In the lab, MgTe (P63mc) shows a band gap of 3.49 eV (β, wurtzite, direct). At the r2SCAN level, wurtzite MgTe shows a computed Eg^dir of 3.163 eV. At the GW (G₀W₀@PBE) level, KNbO3 (P4mm) (+2.25% biaxial strain in the (001) plane) shows a computed Eg^dir of 3.202 eV. Measurements on unstrained Ba2YInSe5 (Cmc21) find a band gap of 2.31 eV (powder, diffuse reflectance). According to r2SCAN, Ba2YInSe5 (Cmc21, no. 36) (+4.5% biaxial strain in the (001) plane) has a computed Eg^dir of 1.271 eV. According to HSE06@PBE, Ga5AlN2P4 (Cm) (-1% uniaxial strain along [010]) has a computed Eg^dir of 1.034 eV. In experiments on Si3N4 (cubic spinel, Fd-3m) at ambient pressure, the band gap is 4.8 eV (powder, soft X-ray absorption and emission spectroscopy). At the PBE+D4 level, gamma-Si3N4 (at 4 GPa) shows a computed Eg^dir of 3.493 eV. Experiment gives SiO2 (P42/mnm) an optical gap of 8.75 eV (single crystal, 290 K, optical absorption threshold). According to WC, quartz (SiO2) (P3221, no. 154) has a computed Eg^dir of 6.299 eV. At the PBEsol0 level, NaBr2F (P4/mmm) (at 1.5 GPa) shows a computed Eg^dir of 2.387 eV. At the PBE+D3 level, K5AgSe3 (P-62m, no. 189) (-0.75% biaxial strain in the (0001) plane) shows a computed Eg^dir of 1.165 eV. According to LAK, Pb2ZnO3 (C2/m, no. 12) has a computed Eg^dir of 2.203 eV. At the LAK level, Y3ScIn2N6 (Pmmm, no. 47) shows a computed Eg^dir of 1.091 eV. At the rev-vdW-DF2 level, Ge2BiSb3Te8 (Cm) shows a computed Eg^dir of 0.276 eV. In the lab, AlN (F-43m) shows a smallest direct gap of 5.93 eV (film, spectroscopic ellipsometry). At the PBE level, AlN (P63/mmc) (+1.5% uniaxial strain along [11-20]) shows a computed Eg^dir of 4.686 eV. At the HSE03 level, HfSnSi2O8 (Immm, no. 71) shows a computed Eg^dir of 4.202 eV. At the GW (G₀W₀@PBE) level, ScTaO4 (P-4m2, no. 115) shows a computed Eg^dir of 4.283 eV. According to PBEsol, Mg4SnSiO8 (F-43m, no. 216) has a computed Eg^dir of 3.049 eV. At the HSE06 level, ordered In1.5Al0.5O3 (R3, no. 146) shows a computed Eg^dir of 3.193 eV.